Computed values

We ran PET-OMat-S (machine-learned potential) on CoPt2Ni [P3m1, no. 156] (biaxially strained by -1.5% in the (0001) plane) and found that its volume per atom is 13.4 Å3/atom. We ran MACE-MPA-0 (machine-learned potential) on rock-salt LiCl [Fm-3m] (+4.5% biaxial strain in the (110) plane) and found that its volume per atom is 18.5 Å3/atom. When unstrained LiCl (Fm-3m) is measured, the volume is 17.00 Å³/atom (diffraction). We ran AM05+U on dolomite (CaMgC2O6) and found that its theoretical energy band gap is 5.07 eV. When MgZnO2 [P3m1, no. 156] (biaxially strained by +3.6% in the (0001) plane) is calculated with PW91, the theoretical minimum vertical band gap is 1.635 eV. Experimentally, MgZnO2 (alloy, P63mc) has a band gap of 4.5 eV (film). When EuPdRuAs2 [P4/nmm, no. 129] is calculated with MACE-MPA-0 (machine-learned potential), the volume per atom is 19.3 Å3/atom. We ran GGA-PBEsol on In2GeHfO7 [Cm, no. 8] and found that its formation energy is -2.17 eV atom⁻¹. When RuB2 [Pmmn, no. 59] (uniaxial strain ε = -0.8% along [100]) is calculated with GGA-PBEsol, the largest B–ligand distance in the first coordination shell is 1.868 Å and the average transverse strain is 0.181 %. When TiNF [F-43m, no. 216] is calculated with GGA-PBE, the volume per atom is 10.0 Å3/atom. We ran PET-MAD-S 1.6 (machine-learned potential) on Ba2Ta2O7 [Imma, no. 74] (biaxially strained by +1.5% in the (010) plane) and found that its ΔE vs. the undeformed cell is 4.796 meV per atom and its mean biaxial stress (tension positive) is 3.399 GPa. When Al3GaO6 [R3] is calculated with GGA-PBE, the a is 4.865 Å, the length of lattice vector c is 13.22 Å, the calculated density is 4.534 g cm⁻³ and the average nearest-neighbor distance is 1.885 Å. We ran PET-MAD-S 1.6 (machine-learned potential) on Zn5S2Se2Te [I-4m2, no. 119] (remark: without LO-TO splitting) and found that its top zone-centre optical mode is 302 cm^-1. When wurtzite AlSb [P63mc] (on the lattice of GaSb) is calculated with r²SCAN, the C33 is 127.8 GPa, the C44 is 25.34 GPa, the Voigt-Reuss-Hill Poisson ratio ν_VRH is 0.281, the aggregate compressional wave velocity VP is 4.942 km/s, the transverse elastic wave velocity in the polycrystal is 2.728 km/s and the Debye temperature ΘD from the average sound velocity is 295.2 K. When unstrained AlSb (F-43m) is measured, the Poisson's ratio is 0.268 (isotropic average of measured elastic constants), the longitudinal speed of sound is 4.91 km/s, the transverse speed of sound is 2.84 km/s and the Debye temperature is 292 K. We ran GGA-PBE on 6H-SiC [P63mc] (started as P63mc (form 1)) and found that its volume per atom is 10.5 Å3/atom. In the lab, it shows a volume of 10.36 Å³/atom (6-layer polytype, diffraction). We ran GFN1-xTB (tight binding) on Al3PAs2 [Imm2, no. 44] and found that its incompressibility is 68 GPa. We ran GGA-PBEsol on Sn3C2Ge [I-4m2, no. 119] (+2% [110] uniaxial strain, lateral dimensions fixed) (remark: doubtful) and found that its D(E) averaged from about 0.2 eV below to about 0.2 eV above EF is 0.102 states/eV per atom. We ran GGA-PBE on SnWO5 [Pmn21] and found that its largest Sn–ligand distance in the first coordination shell is 2.128 Å. When ZnSiN2 [R-3m, no. 166] (biaxially strained by -3% in the (0001) plane) is calculated with GGA-PBE, the static k value is 43.9. We ran PBE+D3(BJ) on AlBPSb [R3m, no. 160] and found that its volume per atom is 19.2 Å3/atom. We ran GGA-PBE on ZrTi2PtSi4 [Pm, no. 6] (uniaxial strain ε = -1.5% along [010]) and found that its volume per atom is 15.6 Å3/atom. When Hf2VSe3Te3 [P3m1] is calculated with PBE+D3(BJ), the a is 3.696 Å, the length of lattice vector c is 18.86 Å, the calculated density is 7.648 g cm⁻³ and the average nearest-neighbor distance is 2.676 Å. We ran LDA on CuAl2-type Ta2Ni and found that its D(E) averaged from about 0.2 eV below to about 0.2 eV above EF is 1.026 states/eV per atom. When BaSrTi2O6 [Fm-3m, no. 225] (biaxially strained by +1.5% in the (001) plane) is calculated with rigid-ion Morse (force field), the volume per atom is 12.6 Å3/atom. When IrCo2Si6 [P-3m1, no. 164] (external pressure of 5 GPa) is calculated with GGA-PBE, the volume per atom is 13.4 Å3/atom. When a nanosheet of Zr3Cl4F2 (uniaxial strain of +1.5% in the sheet plane, transverse to the shortest primitive vector) is calculated with AM05, the directionally averaged hole effective mass (harmonic mean) is 0.504 m_0.